Calculations on CuNdNi4 [Cmmm] with PBEsol yield a maximum first-shell bond length around neodymium of 3.138 angstrom. With r²SCAN+rVV10, we obtain for AlB4Mn3 [Pmmm] ((001) in-plane biaxial strain of +1%) a magnetic moment per atom of 0.87 μ_B/atom. Calculations on MoReS4 [Pmmn] with r²SCAN+SOC (remark: doubtful: it includes the strain energy of another functional's geometry) yield an enthalpy of formation of -0.68 eV atom⁻¹. With PET-MAD-S 1.6+D3(BJ) (machine-learned potential), we obtain for Cl4CsCu2Tl [I222] a lowest ω_opt(Γ) (< 0 if imaginary) of 23.08 cm-1. With PBEsol, we obtain for BeHg3S4 [P-43m] a V/N of 22.1 Å³/atom. Calculations on Ag5InF8 [C2/m] with PET-MAD-S 1.6 (machine-learned potential) (remark: doubtful: it relaxed to a cell whose proportions differ from the given one's by over 8%) yield a Voigt–Reuss–Hill shear modulus of 7.02 GPa, a Young's modulus (Voigt–Reuss–Hill average) of 20.13 GPa, an isotropic Poisson ratio (VRH) of 0.434, a longitudinal sound speed in the polycrystalline material of 3.123 km/s, a transverse sound velocity vt of the polycrystalline aggregate of 1.068 km/s and a Debye temperature from elastic constants of 144.9 K. With r2SCAN, we obtain for TaO2 [I41/a] a maximum zone-centre vibrational frequency of the computational cell of 789.5 cm-1. With PBEsol, we obtain for Co4NiPt2Rh [P4/mmm] a V/N of 12.2 Å³/atom. With PBEsol+DMFT, we obtain for CoRh4 [I4/m] (on the lattice of IrRh4) a maximum long-time d-shell magnetic moment in the paramagnetic phase of 1.175 Bohr magnetons, a largest instantaneous d-shell moment m_inst of 1.817 Bohr magnetons and a quasiparticle mass enhancement 1/Z of 1.878. With OFR2, we obtain for MoSn2S2Se4 [P3m1] (at 6 GPa) a mean density of states in a window of roughly ±0.2 eV centred on EF of 0.167 states/eV per atom. Calculations on manganese silicon telluride [P-31c] (under 6 GPa) with HSE06 (remark: not the ground state) yield a computed band gap Eg of 0.00 eV. With rev-vdW-DF2, we obtain for Hf2Se7TeZr2 [Pm] (-1.5% strain applied along the [100] axis) a computed band gap Eg of 0.00 eV. With PBEsol, we obtain for MnNi5 [C2/m] a mass density of 9.071 g/cm3, a mean nearest-neighbor separation of 2.449 angstrom, an a-axis length of 10.70 angstrom, a unit-cell parameter b of 2.480 angstrom, a cell parameter along the c axis of 4.945 angstrom and a conventional unit-cell parameter β of 103.5 deg. With MACE-MPA-0 (machine-learned potential), we obtain for Ni2Pd3Ru4 [Immm] (remark: without LO-TO splitting) an ω_max(Γ) of 178 cm-1. Experimentally, ZnAl2O4 (Fd-3m) has a volume of 9.46 Å³/atom (diffraction). With MS-PBEl, we obtain for zinc aluminate [P-42m] a V/N of 12.0 Å³/atom. Calculations on Al2In2P3Sb [R3m] with GFN1-xTB (tight binding) yield a V/N of 24.2 Å³/atom. With HSE06, we obtain for Cu2O6PbSr3 [P-1] (P-1 ordering, 39% unlike pairs) an enthalpy of formation of -1.72 eV atom⁻¹. Calculations on Ni2RuSi4 [R-3m] with RPA@r²SCAN yield an enthalpy of formation of -0.24 eV atom⁻¹. With optB88-vdW, we obtain for Ba2S3Zn [Pnma] an electron band mass of 0.55 m_0. With r2SCAN, we obtain for Cu2Nb [I4/mmm] (constrained to the MoCu2 lattice) a computed band gap Eg of 0.00 eV. Calculations on S2Se4TaTe2W3 [P3m1] (P3m1 ordering, 4% unlike pairs) with rev-vdW-DF2 yield a V/N of 21.3 Å³/atom. With PET-OMat-S (machine-learned potential), we obtain for Ag2GeMgS4 [I-42m] a second-order elastic constant C44 of 24.80 GPa, an isotropic Poisson ratio (VRH) of 0.355, a longitudinal sound speed in the polycrystalline material of 4.451 km/s, a transverse sound velocity vt of the polycrystalline aggregate of 2.109 km/s and a Debye temperature from elastic constants of 248.8 K. Calculations on Co10Ta5V [Immm] ((001) in-plane biaxial strain of +1.5%) with r2SCAN (remark: doubtful: it relaxed to a cell whose proportions differ from the given one's by over 8%) yield a mean density of states in a window of roughly ±0.4 eV centred on EF of 0.564 states/eV per atom, a spin polarisation in the vicinity of the Fermi level of 38.33 %, a maximum site-projected spin moment of 1.679 Bohr magnetons, a strain energy Es of 6.453 meV per atom and an average in-plane stress (tensile positive) of 5.103 GPa. Calculations on HfTiS4 [C2/m] with r²SCAN+D3(BJ) yield an a-axis length of 13.05 angstrom, a unit-cell parameter b of 3.520 angstrom, a cell parameter along the c axis of 6.091 angstrom, a mass density of 4.754 g/cm3, a mean nearest-neighbor separation of 2.451 angstrom and a conventional unit-cell parameter β of 117.7 deg.